First-principles data

compound & symmetry & system & method & remark & result & experimental value \\
\hline
Fe2PtAu3Ir2 & Pmmm & - & optB88-vdW & - & magnetic moment 1.04 μB/atom & - \\
TaP & I41md & +2% uniaxial strain along [001] & SCAN+rVV10 & - & volume 15.6 Å³/atom & - \\
ReSnS$_{2}$Se$_{2}$ & P$\bar{3}$m1 & - & rVV10 & - & magnetic moment 0.15 μB/atom & - \\
Co$_{3}$Cu$_{4}$IrTe$_{8}$ & No. 166 & - & DFT (PBEsol) & - & density of states within about 0.4 eV of the Fermi level 0.425 states/eV per atom; shear modulus (Hill average) 15.98 GPa; Young's modulus (Hill average) 44.61 GPa; elastic constant C11 84.79 GPa; elastic constant C12 42.64 GPa; elastic constant C13 58.26 GPa & - \\
FrK2Ag3Sb2 & R-3m & - & DFT (PBEsol) & - & volume 31.8 Å³/atom & - \\
MgCd3Zn2S6 & P3m1 & -3% biaxial strain in the (11-20) plane & DFT-LDA & - & hole mass (harmonic mean over directions) 0.500 m_e & - \\
CaNiO$_{2}$ & No. 123 & - & LDA (VWN) & doubtful & mean Fermi velocity 2.305 10⁵ m/s; largest spin moment on one atom 0.342 μB & - \\
Cu2GeS3 & Imm2 & - & hybrid DFT (HSE06) & doubtful & calculated smallest direct gap 0.705 eV & Cu2GeS3 (Cc): band gap = 1.65 eV (powder, 295 K, quantum-efficiency edge) \\
SnSi4CGe4 & I-4m2 & - & DFT (r2SCAN) & - & formation energy 0.28 eV/atom & - \\
Cu$_{4}$IrTi & No. 216 & +1.2% biaxial strain parallel to (001) & OFR2 & - & density of states within about 0.2 eV of the Fermi level 0.799 states/eV per atom & - \\
C$_{10}$H$_{12}$N$_{2}$Te$_{4}$ & No. 2 & - & r²SCAN+D3(BJ) & - & hole mass (harmonic mean over directions) 1.317 m_e & - \\
MoN$_{2}$Nb & No. 164 & - & DFT-LDA & - & density of states within about 0.2 eV of the Fermi level 0.400 states/eV per atom; mean Fermi velocity 5.971 10⁵ m/s & - \\
AgAlTe$_{2}$ (silver aluminum telluride) & No. 33 & - & DD-RSH-CAM & - & calculated band gap 2.43 eV & AgAlTe2 (chalcopyrite, I-42d): band gap = 2.35 eV \\
L12 PdCu3 & Pm-3m & +1.5% uniaxial strain along [110] & PET-OMat-S (machine-learned potential) & - & volume 12.8 Å³/atom & unstrained PdCu3 (Pm-3m): volume = 12.56 Å³/atom (diffraction) \\
CrInPd$_{6}$ & No. 123 & +0.5% uniaxial deformation along [100] & CHGNet 0.3.0 (machine-learned potential) & - & volume 15.7 Å³/atom & - \\
body-centered cubic niobium & - & +0.8% biaxial strain parallel to (110) & ADP (force field) & - & volume 17.9 Å³/atom & unstrained Nb (Im-3m): volume = 18.07 Å³/atom (diffraction) \\
Cu$_{9}$GaSc$_{2}$ & No. 123 & cell parameters taken from Sc$_{2}$Co$_{9}$Ga & DFT (PBEsol) & - & bulk modulus 207 GPa & - \\
W2Ru7Ni & P3m1 & - & PBEsol+SOC & - & density of states within about 0.2 eV of the Fermi level 0.907 states/eV per atom & - \\
Cu$_{3}$V & No. 59 & - & DFT-LDA & - & density of states within about 0.2 eV of the Fermi level 0.519 states/eV per atom; energy relative to the Fm-3m structure -10.64 meV/atom & - \\
MnPd & No. 123 & - & MS2 & - & volume 14.4 Å³/atom & volume = 14.84 Å³/atom (diffraction) \\
Cd$_{2}$GeSe$_{4}$ & No. 39 & - & DFT (PBEsol) & doubtful: it relaxed to a cell whose proportions differ from the given one's by over 8% & formation energy -0.37 eV/atom & - \\
tetragonal CHN & - & external pressure of 2 GPa & HSE06+D3 & doubtful & hole mass (harmonic mean over directions) 2.228 m_e & - \\
Ge3Cl2Br4 & P-3m1 & - & DFT-LDA & - & median energy of the optical transitions 4.901 eV & - \\
cubic tungsten trioxide & - & shear strain of +3% between the [110] and [001] directions & PET-OMat-S (machine-learned potential) & - & energy relative to the unstrained cell 3.139 meV/atom; shear stress 2.054 GPa & - \\